Computed values

r2SCAN+rVV10 predicts that Ga3Sc5 (P63/mcm) has a net magnetic moment μ of 0.0 μ_B/atom. MS2 gives tetragonal BiIO (P4/nmm) a heat of formation of -1.0 eV atom⁻¹. AM05 gives CsGdZnTe3 (Cmcm) a volume per atom of 37 A^3/atom. When it is measured, the volume is 35.98 Å³/atom (153 K, diffraction). vdW-DF2 gives rhombohedral Bi2Te3 (R-3m) an elastic tensor component C33 of 22.1 GPa, an elastic tensor component C44 of 11.2 GPa and an elastic tensor component C66 of 18.8 GPa. Experimentally, it has a C33 of 52 GPa (Brillouin scattering near the c axis), a C44 of 27.38 GPa (single crystal, 300 K, sound velocity) and a C66 of 23.35 GPa (single crystal, 300 K, sound velocity). PET-OMat (a learned potential that was trained on PBE), at its own relaxed structure and not DFT's gives gamma′-Fe4N a heat of formation of 0.0 eV atom⁻¹. Experimentally, it has a formation enthalpy of -10.868 kJ/mol (298 K). optB88-vdW predicts that Eu3In2P4 (Pnnm) has a unit-cell edge length a of 6.525 Å, a length of lattice vector b of 15.951 Å and a c of 4.324 Å. In experiments on Eu3In2P4 (Pnnm), a = 6.699, b = 16.097, c = 4.271 Å (90 K, diffraction, on the paper's own axes). PBE0 predicts that zircon-type O4SiZr has an optical permittivity ε_opt of 3.66. In experiments on O4SiZr (I41/amd), the electronic permittivity is 3.84 (zircon, at optical frequencies, approximate). r2SCAN+rVV10 predicts that HfAu3 (Pmmn) has an E_coh of 5.05 eV atom⁻¹. DFT-PBE gives Ba3NiSb2O9 (P63mc) a heat of formation of -1.9 eV atom⁻¹. DFT-PBE gives zinc-blende HgSe a P-wave velocity of 2.84 km/s, a speed of sound (shear) of 1.35 km/s and a T_Debye of 143 K. When it is measured, the Debye temperature is 152 K (zinc blende, from elastic constants). HSE06+D3 predicts that cubic CdIn2S4 has a volume per atom of 22 A^3/atom. As measured, it has a volume of 22.48 Å³/atom (diffraction). PBE0 gives B32 InLi a compression modulus of 42 GPa. Measurements on InLi (Fd-3m) find a bulk modulus of 47 GPa.